DFT results

[SevenNet-l3i5+D3(BJ) (machine-learned potential)] 2H-WSe2 in P63/mmc: volume = 20.0 Å3/atom [experimental value: volume 20.26 Å³/atom (diffraction)]
[RPBE] Ag: Poisson's ratio (Voigt–Reuss–Hill average) = 0.354, isotropic aggregate VP = 3.304 km s⁻¹, transverse wave speed cT in a polycrystalline solid = 1.569 km s⁻¹, ΘD (elastic) = 198.0 K [experimental value: Poisson's ratio 0.37 (fcc), longitudinal speed of sound 3650 m/s (298 K), transverse speed of sound 1.59 km/s (polycrystal, 293 K), Debye temperature 225 K (fcc)]
[PBE] ordered Mg0.125Zn0.875O in Pm, +0.8% uniaxial strain along [010]: cell parameter a = 5.658 Å, unit-cell edge length b = 3.312 Å, c lattice constant = 10.53 Å, crystal density = 5.131 g/cm³, average nearest-neighbor distance = 1.997 Å, shortest Mg–neighbor distance in the first coordination shell = 1.983 Å
[PBEsol] Ga2AlBAs4 in R3m: crystal density = 4.838 g/cm³, average nearest-neighbor distance = 2.307 Å, cell parameter a = 3.856 Å, c lattice constant = 38.13 Å, average distance from the As site to its first coordination shell = 2.365 Å
[LDA] CoAl in Pmm2, started as Pm: density of states within about 0.2 eV of the Fermi energy = 0.957 states/eV per atom, spin polarization near EF = -42.79 %, max. atomic spin moment ms = 1.061 μ_B
[r²SCAN+rVV10] SnGeSTe in R3m, +1.12% shear strain between [1-100] and [0001] (remark: doubtful): harmonic mean of the directional hole effective masses = 0.117 m₀
[MACE-MPA-0 (machine-learned potential)] Cd2GeSiO6 in R3: lowest q = 0 optical phonon frequency ν_opt (minus sign if imaginary) = 108.0 cm⁻¹
[PBEsol] NaAgLi2H8N4 in C2, +3.6% uniaxial strain along [001], other dimensions held: harmonic mean of the directional hole effective masses = 1.742 m₀, E(ε) − E(0) = 0.409 meV/atom, uniaxial normal stress (compression negative) = 0.771 GPa
[HSE06@PBE] HgGa2S4 in I-4, on the lattice of HgGa2Se4: calculated E_gap = 2.00 eV [experimental value: HgGa2S4 (I-4): band gap 3.0 eV (extrapolated to 0 K, by photoluminescence excitation, on a single crystal)]
[PBE] Dy2V12Co5 in R-3m: volume = 14.6 Å3/atom
[PET-OMat-S (machine-learned potential)] Zr2V2GeSi in P4mm: bulk modulus B = 147 GPa
[vdW-DF-cx] B2 NiAl in Pm-3m (remark: without LO-TO splitting): highest phonon wavenumber at q = 0 (without LO–TO splitting) = 300 cm⁻¹
[PBE+D3(BJ)] VSnS3Se in P21/m: density of states within about 0.4 eV of the Fermi energy = 0.568 states/eV per atom, spin polarization near EF = 46.91 %, max. atomic spin moment ms = 0.833 μ_B
[r²SCAN] V2NPO in P2/m: calculated E_gap = 0.00 eV
[PBE0] Ge2SbScTe5 in P3m1, +1.2% biaxial strain in the (0001) plane: calculated E_gap = 1.24 eV
[HSE06@PBE] Zn2NBr, sheet, +1% biaxial strain in its plane (remark: doubtful): conduction band minimum below the vacuum level = 3.54 eV
[PBE] InScO3 in P63/mmc, +0.5% biaxial strain in the (0001) plane: calculated E_gap = 2.38 eV
[PBE+D3] rhombohedral Al4C3 in R-3m, -1.6% biaxial strain in the (0001) plane: harmonic mean of the directional hole effective masses = 0.806 m₀, E(ε) − E(0) = 8.311 meV/atom, mean in-plane stress (negative in compression) = -7.565 GPa
[PBEsol] MnFe2Co2Ni7 in P-4m2: magnetic moment per atom = 1.32 μ_B/atom
[PBEsol] YSc4N5 in R-3m, +1% uniaxial strain along [0001], other dimensions held: E(ε) − E(0) = 1.401 meV/atom, uniaxial normal stress (compression negative) = 4.086 GPa
[PBEsol] defect chalcopyrite CdGa2S4, -3% uniaxial strain along [100]: volume = 22.1 Å3/atom [experimental value: unstrained CdGa2S4 (I-4): volume 22.37 Å³/atom (diffraction)]
[PBE] La2ScTiO6 in P4/mmm, at 8 GPa: dilatation ΔV/V = -4.306 %
[HSE06@PBE] zircon-type HfSiO4, +3% shear strain between [110] and [001]: calculated lowest direct bandgap = 7.880 eV
[PET-OMAD-S (machine-learned potential)] Sb2TaNbS8, sheet, -0.5% biaxial strain in its plane (remark: without LO-TO splitting): highest phonon wavenumber at q = 0 (without LO–TO splitting) = 341 cm⁻¹
[PBE] Cr4MnFeB4 in P4/m: volume = 8.8 Å3/atom
[PBE] Pb2BiTaO6 in I4/m: harmonic mean of the directional hole effective masses = 0.445 m₀
[r²SCAN+D3(BJ)] ordered GaTe0.5Se0.5 in P3m1: volume = 27.3 Å3/atom
[LDA] CuBiN2 in I-42d (remark: doubtful): ⟨d⟩ from the Bi site to its 4 NNs = 2.221 Å
[rSCAN] L10 TiGa: volume = 15.4 Å3/atom
[PBEsol] ordered NiS0.5Se0.5 in P-6m2 (remark: without LO-TO splitting): highest phonon wavenumber at q = 0 (without LO–TO splitting) = 244 cm⁻¹
[PBE] ordered Sr0.5Ca0.5H2 in Pmn21: enthalpy of formation = -0.54 eV per atom
[PBE+U] Ba2NiReO6 in Fm-3m: enthalpy of formation = -2.48 eV per atom